Simulation summary

Crystal & Space group & measured & Functional & Remark & Calculated bandgap energy [eV] \\
\hline
cubic Nb3ScBa4O12 & Im-3m & - & HSE06 & - & 0.00 \\
tetragonal PbO & - & band gap = 1.9 eV (tetragonal alpha-PbO, optical measurement) & GW (G0W0 from r2SCAN) & - & 2.23 \\
tetragonal Ni2Ba3O6 & I4/mmm & - & HSE06 & - & 0.00 \\
hexagonal Al3ErC3 & P6_3/mmc & - & HSE06 & 4f levels left out & 0.62 \\